DFT results

Calculations on LiCa2ICl3F (space group P-1) with r2SCAN+rVV10 yield an atomic volume of 28.8 Å³/atom. With r2SCAN, we obtain for the iron copper silicide Fe2Cu2Si (space group Cmcm, #63) an atomic volume of 11.5 Å³/atom. Calculations on the calcium tin arsenide CaSn2As2 (space group R-3m, #166) with r2SCAN+rVV10 yield an atomic volume of 25.9 Å³/atom. With HSE06, we obtain for the strontium bismuth oxide Sr2Bi3O6 (space group Amm2, #38) an atomic volume of 18.7 Å³/atom. Calculations on the lithium calcium antimonide LiCaSb (space group Pnma, #62) with r2SCAN+rVV10 yield an atomic volume of 24.3 Å³/atom. Calculations on CaYHf8C3N7 (space group P2/m) with r2SCAN yield an atomic volume of 12.3 Å³/atom. With r2SCAN, we obtain for the Hf-Ir compound HfIr (space group Cmcm, #63) an atomic volume of 17.8 Å³/atom. Calculations on the Nb-W-Os compound Nb3WOs (space group R-3m, #166) with r2SCAN yield an atomic volume of 16.6 Å³/atom. With LDA, we obtain for Zr4IrPt3Au4 (space group Amm2) an atomic volume of 17.2 Å³/atom. With r2SCAN+rVV10, we obtain for the lithium cadmium vanadium selenide Li3Cd20VSe24 (space group R3, #146) an atomic volume of 27.5 Å³/atom. With r2SCAN, we obtain for the Sc-Ir-Hg compound Sc3Ir4Hg2 (space group I4/mmm, #139) an atomic volume of 17.5 Å³/atom. With r2SCAN, we obtain for Ti7Si3N9 (space group P3m1) an atomic volume of 10.5 Å³/atom. Calculations on Tl2Zn5Te6 (space group P-4m2) with r2SCAN+rVV10 yield an atomic volume of 29.4 Å³/atom. Calculations on the actinium magnesium hafnium sulfide Ac2MgHfS6 (space group P21/c, #14) with r2SCAN+rVV10 yield an atomic volume of 23.5 Å³/atom. Calculations on the lutetium cobalt vanadium oxide Lu6CoV5O24 (space group I-4, #82) with r2SCAN+U yield an atomic volume of 11.3 Å³/atom. With r2SCAN, we obtain for Be3Ga2Si6O18 (space group C2) an atomic volume of 11.7 Å³/atom. With r2SCAN, we obtain for AcRhO3 (space group Pnma) an atomic volume of 13.1 Å³/atom. With r2SCAN+rVV10, we obtain for the Ba-Mn-Pd compound Ba2MnPd2 (space group P-3m1, #164) an atomic volume of 32.5 Å³/atom. With r2SCAN, we obtain for Al9Si8Te8 (space group R-3m) an atomic volume of 27.5 Å³/atom. Calculations on the Cu-Sn-Bi compound Cu5Sn4Bi2 (space group P-3m1, #164) with r2SCAN+rVV10 yield an atomic volume of 20.3 Å³/atom. Calculations on Sm3Ru4Ge13 (space group P-4m2) with r2SCAN yield an atomic volume of 20.7 Å³/atom. In experiments on Sm3Ru4Ge13 (Pm-3n), the volume is 18.32 Å³/atom (diffraction). Calculations on Rh2Bi (space group Fm-3m) with r2SCAN yield an atomic volume of 19.4 Å³/atom. Calculations on Sr2Pd2Pt (space group Immm) with r2SCAN yield an atomic volume of 23.1 Å³/atom. Calculations on the barium scandium oxide Ba3Sc4O9 (space group R-3, #148) with HSE06 yield an atomic volume of 14.3 Å³/atom.